DFT results

defect chalcopyrite ZnAl2Te4, Fe_Zn center, 1/5 substitution
functional: HSE06
computed widest gap near the Fermi level: 2.198 eV
computed gap between filled and empty levels: 2.198 eV
net spin moment of the cell: 4 μB
largest spin moment on one atom: 3.539 μB

RbH4VO2F4 (No. 15)
functional: HSE06
remark: doubtful
computed widest gap near the Fermi level: 3.735 eV

BaMnS2O8 (No. 150), V_O⁰ center (3-fold site), 36-atom supercell
functional: HISS
remark: doubtful: the cells may differ in a second way, such as a distortion that only some of them made, so their differences needn't come from the stated change
computed widest gap near the Fermi level: 6.904 eV
computed gap between filled and empty levels: 6.904 eV

rhombohedral LaAlO3 (R-3c), Ta substituting for Al, 1 in 8
functional: r²SCAN+rVV10
computed widest gap near the Fermi level: 3.598 eV
computed gap between filled and empty levels: 0.000 eV
expt.: undoped LaAlO3 (R-3c): band gap 5.6 eV (single crystal, optical measurement)